{"compound": "SrIn2Pb4", "space_group": "P-1, No. 2", "method": "DFT-r2SCAN", "density ρ [g/cc]": 8.87, "energy relative to competing phases [meV atom⁻¹]": 66, "E_coh [eV per atom]": 2.76, "DOS at the Fermi level [per eV per atom]": 0.45}
{"compound": "CaBe8N6", "space_group": "P-6, No. 174", "method": "r2SCANh", "calculated minimum vertical gap between the valence and conduction bands [eV]": 3.10, "density ρ [g/cc]": 2.75, "energy relative to competing phases [meV atom⁻¹]": 135}
{"compound": "Be2GaPN4", "space_group": "Pmn21, No. 31", "method": "DFT-r2SCAN", "calculated band gap Eg [eV]": 5.2}
{"compound": "FeAsO4", "space_group": "P3121", "measured": "FeAsO4 (P21/c): formation enthalpy -899 kJ/mol, or -1.553 eV/atom (298.15 K, calorimetry)", "method": "DFT-HSE06", "formation enthalpy [eV per atom]": -1.5}
{"compound": "Ba4GeSiAs8", "space_group": "I-4", "method": "DFT-HSE06", "calculated minimum vertical gap between the valence and conduction bands [eV]": 1.21}
{"compound": "AgCuCdSiTe4", "space_group": "I-4, No. 82", "method": "HSE06+D3", "formation enthalpy [eV per atom]": -0.2}
{"compound": "CaPbMgTe3", "space_group": "C2/m", "system": "(131) surface", "method": "DFT-r2SCAN", "surface energy per unit area [J m-2]": 0.2}
{"compound": "Zr6Ni7Sn6", "space_group": "C222, No. 21", "system": "(1 0 0) surface plane", "method": "DFT-r2SCAN", "surface energy per unit area [J m-2]": 1.9}
{"compound": "Zn7B36N36", "space_group": "Cm, No. 8", "method": "DFT-r2SCAN", "formation enthalpy [eV per atom]": -1.2}
{"compound": "AcTe3", "space_group": "P21/m, No. 11", "method": "r2SCAN+rVV10", "mean atomic volume [Å³/atom]": 39}
{"compound": "Mg30HgZnSe31", "space_group": "Pm, No. 6", "method": "DFT-HSE06", "calculated band gap Eg [eV]": 2.4}
{"compound": "ordered GeSe0.25S0.75", "space_group": "P-1, No. 2", "method": "DFT-HSE06", "calculated minimum vertical gap between the valence and conduction bands [eV]": 1.63, "calculated fundamental gap including spin–orbit effects [eV]": 1.62}
{"compound": "Sr3C4Te", "space_group": "C2/m, No. 12", "method": "DFT-r2SCAN", "elastic shear modulus [GPa]": 14, "E [GPa]": 38}
{"compound": "LiSr2Mg2AlN4", "space_group": "P1, No. 1", "method": "DFT-r2SCAN", "formation enthalpy [eV per atom]": -1.0}
{"compound": "Nd10SiO4(AsO4)9", "space_group": "I-4", "method": "DFT-HSE06", "remark": "4f levels left out", "calculated band gap Eg [eV]": 0.7}
{"compound": "BeGaPSe", "space_group": "Pmn21", "method": "DFT-HSE06", "formation enthalpy [eV per atom]": -0.7}
{"compound": "NaBiS2", "space_group": "R-3m, No. 166", "method": "DFT-r2SCAN", "mean atomic volume [Å³/atom]": 24}
{"compound": "Ba35HgO36", "space_group": "P3m1, No. 156", "method": "DFT-r2SCAN", "formation enthalpy [eV per atom]": -2.7}
{"compound": "Tb6NiBr10", "space_group": "P-1, No. 2", "method": "r2SCAN+rVV10", "remark": "4f moments left out", "net magnetization [Bohr magnetons per atom]": 0.0}
{"compound": "Ir2CuB", "space_group": "P-6m2", "method": "DFT-r2SCAN", "formation enthalpy [eV per atom]": -0.1}
{"compound": "Ba5Ta2O9I2", "space_group": "P63/mmc, No. 194", "method": "DFT-r2SCAN", "calculated band gap Eg [eV]": 4.5}
{"compound": "BaPrAlO4", "space_group": "P212121, No. 19", "method": "DFT-r2SCAN", "mean atomic volume [Å³/atom]": 15}
{"compound": "LiHfCu4", "space_group": "F-43m, No. 216", "system": "(2 1 1) surface plane", "method": "DFT-r2SCAN", "surface energy per unit area [J m-2]": 1.7}
{"compound": "B1 SrO", "measured": "band gap 6.0 eV", "method": "G0W0@r2SCAN", "calculated Eg^QP (G₀W₀) [eV]": 5.62}
{"compound": "Ba3Cu2ScInO5Te2", "space_group": "Cmce, No. 64", "method": "the study of doping limits (r2SCAN, against HSE06's band edges)", "n-type doping limit below the CBM [eV]": 1.23}
{"compound": "TlGaTe2", "space_group": "I4/mcm, No. 140", "measured": "band gap 0.84 eV (thermal gap from electrical transport)", "method": "HSE06 with spin-orbit coupling", "calculated band gap Eg [eV]": 0.7}
{"compound": "GaCrSiO5", "space_group": "P-1, No. 2", "system": "(1 0 0) surface plane", "method": "DFT-r2SCAN", "ionization energy [eV]": 6.0}
{"compound": "Mn3ZnB4", "space_group": "Pmmm, No. 47", "method": "DFT-r2SCAN", "maximum atomic magnetic moment μ_max [μB]": 2.80, "magnetization [T]": 0.00, "Fermi-level spin polarization magnitude [%]": 0.00, "energy of the lowest non-ferromagnetic order relative to the ferromagnetic state [meV per magnetic atom]": -98}
{"compound": "GeOF2", "space_group": "Pnnm", "method": "r2SCAN+rVV10", "mean atomic volume [Å³/atom]": 11}
{"compound": "antifluorite K2Se", "space_group": "Fm-3m", "method": "DFT-HSE06", "calculated band gap Eg [eV]": 3.0}
{"compound": "AgTa3V2O13", "space_group": "Cm, No. 8", "method": "r2SCAN+rVV10", "net magnetization [Bohr magnetons per atom]": 0.0}
{"compound": "Ti2V5W5Cd6", "space_group": "Pmma, No. 51", "method": "DFT-r2SCAN", "mean atomic volume [Å³/atom]": 17}